Simulation summary

1. orthorhombic-I O2Zr (No. 61), under biaxial strain of +1.6% in the (001) plane: GW (G₀W₀@HSE06) calculated lowest direct bandgap 5.745 eV [lab value: unstrained O2Zr (monoclinic, P21/c): smallest direct gap = 5.3 eV (electron energy loss spectroscopy)]
2. Sn2Te3 (No. 1), (001) plane strained biaxially by +1%, remaining dimensions unchanged: DFT (r2SCAN) calculated E_g 0.5 eV
3. AlCo3 (No. 123): hybrid DFT (HSE06) electronic DOS in a window of about ±0.2 eV centered on the Fermi energy 0.260 states/eV per atom, spin polarization ratio near the Fermi energy -4.84 %, largest atomic spin magnetic moment 2.252 Bohr magnetons
4. Ag7Pd2Sn2Sb (P-3m1), at 12 GPa: DFT-PBEsol calculated E_g 0.0 eV
5. C10H4F2O2S (No. 62), pressure: 1.5 GPa: DFT (LDA) hole effective mass (harmonic mean over directions) 8.047 m0
6. Co3Pd5Pt2 (No. 123): EAM (force field) compression modulus 226 GPa
7. WAlO4 (Pmmm): hybrid DFT (HSE06) calculated E_g 0.0 eV
8. GeIn2Se4Sn (No. 10): DFT-PBEsol electronic DOS in a window of about ±0.2 eV centered on the Fermi energy 0.443 states/eV per atom
9. BrCsF2 (No. 194): DFT (r2SCAN) formation enthalpy -1.9 eV/atom
10. Ga2In2Sb5Y (No. 71): DFT (r2SCAN) mass per unit volume 6.529 g/cm³, mean nearest-neighbor separation 2.927 Å, lattice parameter a 4.174 Å, lattice constant b 6.076 Å, cell parameter along the c axis 21.39 Å, mean distance between the antimony site and the 6 closest atoms 3.007 Å
11. AuCuSn6 (No. 148): hybrid DFT (HSE06) volume per atom 24 Å^3/atom
12. Cu2Fe (No. 69), under biaxial strain of +0.75% in the (001) plane: MACE-MPA-0 (machine-learned potential) (remark: not the ground state) volume per atom 12 Å^3/atom
13. Bi6CaSr (No. 38): DFT-PBEsol mass per unit volume 9.447 g/cm³, mean nearest-neighbor separation 3.437 Å, lattice parameter a 10.03 Å, lattice constant b 6.973 Å, cell parameter along the c axis 20.84 Å
14. BaO3Zr (No. 140): DFT-PBEsol lattice parameter a 5.899 Å, cell parameter along the c axis 8.384 Å, mass per unit volume 6.295 g/cm³, mean nearest-neighbor separation 2.240 Å, shortest center-to-vertex distance in the Ba coordination polyhedron 2.817 Å, maximum distance from Ba to its first-shell neighbors 3.104 Å [lab value: BaO3Zr (cubic, Pm-3m): density = 6.26 g/cm³ (theoretical density)]
15. TaMo2C2 (R-3m): DFT-PBEsol stiffness matrix element C33 508.5 GPa, stiffness matrix element C44 86.30 GPa, Poisson's ratio (Voigt–Reuss–Hill average) 0.312, aggregate compressional wave velocity V_P 6.541 km s⁻¹, isotropic aggregate V_S 3.418 km s⁻¹, Θ_D (elastic) 500.8 K
16. Ag5ClS2 (No. 12): DFT (r2SCAN) hole effective mass (harmonic mean over directions) 0.858 m0
17. Nb3Mo7 (C2/m): PET-MAD-S 1.6 (machine-learned potential) (remark: without LO-TO splitting) maximum zone-center phonon frequency (no LO-TO splitting) 223 cm⁻¹
18. Co2CuPt (No. 99): DFT (r2SCAN) electronic DOS in a window of about ±0.2 eV centered on the Fermi energy 0.582 states/eV per atom, Fermi-surface average of v_F 4.748 10⁵ m/s, spin polarization ratio near the Fermi energy -50.68 %, largest atomic spin magnetic moment 2.078 Bohr magnetons, m_L (most magnetic element) 0.081 Bohr magnetons
19. cubic perovskite O3SiSr, under biaxial strain of -0.5% in the (001) plane: rigid-ion Morse (force field) volume per atom 10 Å^3/atom [lab value: unstrained O3SiSr (C2/c): volume = 14.92 Å³/atom (293 K, diffraction)]
20. Nb3Ir2PdZnIn2 (Amm2): MACE-MPA-0 (machine-learned potential) volume per atom 17 Å^3/atom
21. C3GeSi2 (No. 156): r2SCAN+rVV10 formation enthalpy 0.6 eV/atom
22. CdPb4Se5 (No. 139): AM05 (remark: doubtful: the gap is so narrow that the bands may be inverted) hole effective mass (harmonic mean over directions) 0.210 m0
23. Mo2S2Se4W (No. 8): PBE0 calculated lowest direct bandgap 2.668 eV
24. AgIn2MnTe4 (No. 121), under biaxial strain of -1.5% in the (001) plane: DFT-PBEsol lattice parameter a 6.389 Å, cell parameter along the c axis 12.81 Å, mass per unit volume 5.734 g/cm³, mean nearest-neighbor separation 2.698 Å, shortest center-to-vertex distance in the In coordination polyhedron 2.860 Å, maximum distance from In to its first-shell neighbors 2.860 Å
25. NiSi3Zr (No. 65): PET-OMat-S (machine-learned potential) compression modulus 145 GPa
26. AgC2Li (No. 187), (0001) plane strained biaxially by +3%, remaining dimensions unchanged: HSE12 calculated lowest direct bandgap 3.847 eV, hole effective mass (harmonic mean over directions) 1.305 m0
27. Pd3Ti2V4 (No. 42), +1.5% [010]/[001] shear strain: DFT (r2SCAN) mean nearest-neighbor separation 2.567 Å, shortest center-to-vertex distance in the V coordination polyhedron 2.488 Å, maximum distance from V to its first-shell neighbors 3.126 Å
28. GeMnRhRu (No. 216), (001) plane strained biaxially by -3%, remaining dimensions unchanged: PBEsol+DMFT maximum PM-phase persistent d-shell moment 3.545 Bohr magnetons, instantaneous d-shell moment (maximum over sites) 3.708 Bohr magnetons
29. S2Se4Sn2Ta (No. 12), +0.75% [010]/[100] shear strain: r2SCAN+D3(BJ) mean nearest-neighbor separation 2.577 Å, shortest center-to-vertex distance in the S coordination polyhedron 2.558 Å, maximum distance from S to its first-shell neighbors 2.610 Å
30. Ag5Ni (No. 65): EAM (force field) lowest zone-center optical phonon frequency (negative if imaginary) 97.11 cm⁻¹
31. Al2Au2HfNi2Zr (No. 156): DFT (r2SCAN) volume per atom 16 Å^3/atom
32. Ba4BiNiO8 (No. 65), uniaxially strained by +1.5% along [001]: AM05 electronic DOS in a window of about ±0.4 eV centered on the Fermi energy 0.370 states/eV per atom